First-principles data

PBE predicts that rutile SnO2 has an effective mass of electrons of 0.18 mₑ. In the lab, it shows an electron mass of 0.3 m_e (density-of-states). PBEsol predicts that KYS2 (space group R-3m) (at 4 gigapascals) has a mean atomic volume of 23.2 Å³ per atom. Measurements on KYS2 (R-3m) at ambient pressure find a volume of 25.54 Å³/atom (293 K, diffraction). RPBE gives ZnTe (space group F-43m) ((110) biaxial strain, ε = -1.5%) an effective mass of electrons of 0.11 mₑ. When unstrained ZnTe (F-43m) is measured, the electron mass is 0.13 m_e. PBEsol predicts that In (space group I4/mmm) (at 1 gigapascals) has a ρ of 7.610 g/cm^3 and a volumetric strain of -2.121 %. Experiment gives In (A6, I4/mmm) at ambient pressure a density of 7.31 g/cm³ (298 K). PBE gives BPSe4 (space group I-4) an effective mass of electrons of 1.02 mₑ. PBEsol gives CdS (space group Cmc21) a Debye temperature from elastic constants of 217.5 K. Experiment gives CdS (P63mc) a Debye temperature of 215 K (from elastic constants, low-temperature limit, T = 0). PET-OMAD-S (machine-learned potential) predicts that Ti4CN3 (space group P4/mmm) has a lowest zone-center optical phonon frequency (negative if imaginary) of 190.3 cm^-1. PBEsol gives TiRhAl2 (space group P4/mmm) a single-crystal elastic constant C13 of 119.6 GPa, a single-crystal elastic constant C33 of 217.9 GPa, a single-crystal elastic constant C44 of 111.2 GPa, a ħω_p (directional average) of 4.809 eV, an ab-plane unscreened plasma frequency of 5.187 eV and a c-axis Drude plasma frequency of 3.944 eV. GLLB-SC predicts that HfSiC2 (space group R3m) has a calculated band gap of 2.37 eV. PBEsol gives zinc-blende AlP (space group F-43m) (under uniaxial strain of -1% in the [001] direction) (remark: without LO-TO splitting) a top zone-centre optical mode of 436 cm^-1. In the lab, unstrained AlP (F-43m) shows a zone-centre TO phonon of 54.6 meV, or 440 cm⁻¹ (300 K). GW (G0W0 from PBE) predicts that zinc-blende GaP (space group F-43m) (+2.4% biaxial strain in the (001) plane, other dimensions held) has a calculated band gap of 1.89 eV. When unstrained GaP (zincblende, F-43m) is measured, the band gap is 2.27 eV (300 K, indirect). HSE06@PBE gives AlB2As3 (space group I-4m2) a calculated smallest direct gap of 1.381 eV.